Computed values

PET-OMat-S+D3(BJ) (machine-learned potential) run on WAlO4 [C2/m], -0.5% biaxial strain in the (010) plane (remark: doubtful) finished: volume = 10.3 Å³ per atom; vs lab value: unstrained WAlO4 (C2/m): volume 9.78 Å³/atom (diffraction)
DFT-PBEsol run on ScHf₂N₂ [Immm, orthorhombic], using the ScTi₂N₂ cell parameters finished: resistivity ρ at 300 K = 27.2 uOhm cm
DFT (LDA) run on BaSrAsI [R3m, rhombohedral], +1.6% (112̄0) biaxial strain, out-of-plane dimension fixed finished: total energy per atom referenced to zero strain = 3.951 meV per atom, ⟨σ_∥⟩ (tension positive) = 1.079 GPa
HSEsol run on TiAu5 [Cmmm], at 5 GPa finished: magnetization M = 0.19 μ_B/atom
DFT-HSE06 run on CdSn₂ZnO₄ [Pm, monoclinic] finished: volume = 15.7 Å³ per atom
r2SCAN+SOC run on Ba₂Ag₂Al [Immm, orthorhombic] finished: density of states within about 0.2 eV of the Fermi energy = 0.677 states/eV per atom
MS1 run on LiNbRhTl [F4̄3m, cubic] finished: calculated energy gap = 1.06 eV
MACE-MPA-0+D3(BJ) (machine-learned potential) run on La₂YCu₃O₆ [C2/m, monoclinic] finished: shear sound speed (polycrystalline) = 2.484 km s⁻¹, elastic-constant Debye temperature T_D = 323.1 K